Simulation summary

Within SCAN, ordered Mg0.25Hg0.75S0.25Te0.75 in Amm2, #38 is found to have a volume of 31.8 Å3/atom. Within DFT-PBEsol, LaNi4Si in Cmmm, #65 is found to have a volume of 13.9 Å3/atom. Experiment gives MnSn2 (I4/mcm) a volume of 20.13 Å³/atom (diffraction). MnSn2 (manganese distannide) in I4/mcm, #140 was studied in DFT-PBEsol, where its volume equals 18.7 Å3/atom. La2Pt2O7 in Fd-3m, #227 was studied in DFT-PBEsol, where its volume equals 13.1 Å3/atom.